Computed values

According to GGA-PBEsol, CsCl-type NiMn has a total magnetic moment per atom of 2.16 Bohr magnetons per atom.

At the GGA-PBEsol level, orthorhombic Ni9Fe2Sn [Immm, #71] shows a total magnetic moment per atom of 0.74 Bohr magnetons per atom.

At the rev-vdW-DF2+SOC level, tetragonal La2Cr2O3S2 [I4/mmm, #139] (remark: not the ground state) shows a total magnetic moment per atom of 0.83 Bohr magnetons per atom.

At the r²SCAN level, cubic Mn3Rh [Pm-3m, #221] (+2.25% biaxial (001) strain at constant perpendicular cell length) shows a total magnetic moment per atom of 2.27 Bohr magnetons per atom.

At the PBEsol+SOC level, tetragonal TaFeNi2 [I4/mmm, #139] shows a total magnetic moment per atom of 0.45 Bohr magnetons per atom.

At the DFT-LDA level, VFe3 [Pm-3m] shows a total magnetic moment per atom of 0.50 Bohr magnetons per atom.

At the rev-vdW-DF2 level, orthorhombic Zr2CoIr3In2 [C222, #21] (+3% biaxial strain parallel to (010)) shows a total magnetic moment per atom of 0.09 Bohr magnetons per atom.

At the WC level, FeNi4 [Immm] (+1.5% biaxial strain in the (100) plane) shows a total magnetic moment per atom of 1.06 Bohr magnetons per atom. In experiments on unstrained Fe0.2Ni0.8 (alloy, Fm-3m), the saturation moment per atom is 1.06 μB (magnetization below 5 K).